Computed values

When the (001) K2Hf3O8 surface (P2_1/m) is calculated with r2SCAN (remark: may be polar), the surface energy is 1.1 J/m².
We ran r²SCANh on MoTiMgO6 (R3) (remark: without LO-TO splitting) and found that its highest zone-center phonon frequency is 938 cm⁻¹.
We ran r2SCAN on half-Heusler NiMnSb (F-43m) and found that its shear modulus is 57 GPa and its Young's modulus is 145 GPa.
We ran r2SCAN on the (131) Hf3CN surface (C2/m) and found that its work function is 3.4 eV.
When LiTiO2 (I41/amd) is calculated with r2SCAN, the ratio of the second-greatest to the greatest of the three principal plasma energies is 0.90, the share of sunlight that a flat surface absorbs is 45 %, the transmittance of daylight through a film 10 nm thick is 78 %, the plasmonic quality −ε1/ε2 at 633 nm is 0.79, the reflectance at 633 nm is 68 % and the mean ε2 of the transitions between bands from 800 to 2500 nm is 20.3.
When HgSr4Si (Pmn2_1) is calculated with r2SCAN, the formation energy is -0.4 eV per atom.
When FeTeSe (Pmn2_1) is calculated with r²SCAN+rVV10 with the gap of HSE06, with independent particles, the film's extinction coefficient k at 365 nm is 2.32 and the film's refractive index n at 365 nm is 3.70.
We ran r2SCAN on ordered Cs0.5Rb0.5Al3GeSb2 (Pm) (temperature: 300) and found that its lattice thermal conductivity along c at 300 K by the Boltzmann equation in r2SCAN is 1.04 W/(m K).
When V3N (P2_1) is calculated with r2SCAN, the energy above competing phases is 31 meV/atom and the states at Fermi level is 0.54 per eV per atom.
When pyrite-type manganese diselenide is calculated with r2SCAN, the largest atomic moment is 4.34 μB, the magnetisation is 0.00 T and the lead of parallel spins over the best other order is -103 meV per magnetic atom. As measured, it has an ordered moment of 5 μB (pyrite, for Mn). As measured, MnSe2 (P-3m1) has a saturation moment per atom of 1.3 μB (monolayer, film, approximate, MBE-grown on GaSe-seeded GaAs).
When Na7Ca2Pd (P4/mmm) is calculated with r2SCAN, the bulk modulus is 12 GPa.
We ran r²SCAN+rVV10 on Zn2InPS2 (P3m1) and found that its net magnetic moment is 0.0 μB per atom.
When NiBaRa2O4 (P4/nmm) is calculated with r²SCAN+U, the bulk modulus is 79 GPa.
When TaCu2RbTe4 (Ama2) (temperature: 300, bands: hse06, carriers: electrons, doping: 19) is calculated with phonons at Γ and the response to a field (r²SCAN+rVV10), the static permittivity, as AMSET was given it is 9.6 and the polar phonon's effective energy is 8 meV.
We ran HSE06 on Ni2Ge3O8 (C2/m) (temperature: 300) (remark: without scattering by spins) and found that its lattice thermal conductivity in its best direction at 300 K by the Boltzmann equation in HSE06 is 21.53 W/(m K), its mean lattice thermal conductivity with one isotope of each element at 300 K by the Boltzmann equation in HSE06 is 17.52 W/(m K), its lattice thermal conductivity along a at 300 K by the Boltzmann equation in HSE06 is 12.69 W/(m K), its lattice thermal conductivity along b at 300 K by the Boltzmann equation in HSE06 is 17.34 W/(m K) and its lattice thermal conductivity along c at 300 K by the Boltzmann equation in HSE06 is 21.30 W/(m K).
We ran r2SCAN on Al2Os2RuGe3 (P-4n2) and found that its shear modulus is 106 GPa and its Young's modulus is 269 GPa.
When WInN2 (P6_3/mmc) is calculated with PBEsol, the formation energy is -0.1 eV per atom.
When the (11-22) AlGeP surface (P3m1) is calculated with r2SCAN, the surface energy is 1.1 J/m².
We ran r²SCAN+rVV10 on ZnCd2As6 (F222) (temperature: 300) and found that its lattice thermal conductivity in its best direction at 300 K by the Boltzmann equation in r2SCAN is 3.13 W/(m K), its mean lattice thermal conductivity with one isotope of each element at 300 K by the Boltzmann equation in r2SCAN is 2.30 W/(m K), its share of the heat-carrying phonons' scattering that is by four-phonon collisions at 300 K by the Boltzmann equation in r2SCAN is 13.3 %, its free path beyond which half of the heat is carried at 300 K by the Boltzmann equation in r2SCAN is 50.3 nm, its lattice thermal conductivity along a at 300 K by the Boltzmann equation in r2SCAN is 1.87 W/(m K) and its lattice thermal conductivity along b at 300 K by the Boltzmann equation in r2SCAN is 1.87 W/(m K).
We ran LAK on VLiK2Si2 (P-4m2) and found that its computed band gap is 0.0 eV.
We ran Boltzmann equation in r²SCAN on Nb2TaYO6 (C222_1) (temperature: 300) and found that its mean lattice thermal conductivity in r2SCAN at 300 K is 20.4 W/(m K), its lattice thermal conductivity in its worst direction at 300 K by the Boltzmann equation in r2SCAN is 9.47 W/(m K), its ratio of the best direction's lattice thermal conductivity to the worst's at 300 K by the Boltzmann equation in r2SCAN is 2.73, its mean width of the phonons, as a share of their frequency, at 300 K by the Boltzmann equation in r2SCAN is 0.46 % and its share of the lattice thermal conductivity that is tunnelling between modes at 300 K by the Boltzmann equation in r2SCAN is 0.74 %.
We ran r2SCAN on Cu6MnLi (Fm-3m) and found that its largest atomic moment is 3.88 μB, its magnetisation is 0.00 T, its size of the spin polarisation at Fermi level is 0.00 % and its lead of parallel spins over the best other order is -42 meV per magnetic atom.
When TiMnO4 (Cmmm) is calculated with HSE06, the computed least direct gap is 1.74 eV.
When Ti6FeSbO16 (P2) is calculated with r²SCAN+U, the formation energy is -2.9 eV per atom.
When Re3TaTi2 (P-3m1) is calculated with r2SCAN, the net magnetic moment is 0.0 μB per atom.
We ran Boltzmann equation in the hybrid HSE06 on ZnTeO4 (Cmmm) (temperature: 300) and found that its mean width of the phonons, as a share of their frequency, at 300 K by the Boltzmann equation in HSE06 is 9.64 %.
We ran G0W0 with spin-orbit coupling on Cd3Li2GeTe3SeS2 (P1) and found that its computed band gap is 2.1 eV.
We ran Boltzmann equation in the hybrid HSE06 on Cr2Co4O9 (P321) and found that its share of the lattice thermal conductivity that is tunnelling between modes at 300 K by the Boltzmann equation in HSE06 is 1.16 % and its mean width of the phonons, as a share of their frequency, at 300 K by the Boltzmann equation in HSE06 is 0.35 %.
When MgAg2GeTe4 (I-4) is calculated with HSE06, the net magnetic moment is 0.0 μB per atom.
When Mn2BaO3 (Immm) is calculated with r²SCAN+U, at 300 K with vibrations, the volume at 300 K with vibrations by r2SCAN+U is 14.40 Å³ per atom. As measured, Mn2BaO3 (Immm) has a volume of 14.23 Å³/atom (diffraction).
When Be2Si2C3 (I-4m2) is calculated with HSE06, the computed least direct gap is 2.44 eV, the density is 3.01 g/cm³ and the energy above competing phases is 175 meV/atom.
When PtAsP (P2_13) is calculated with HSE06, the computed band gap is 1.1 eV.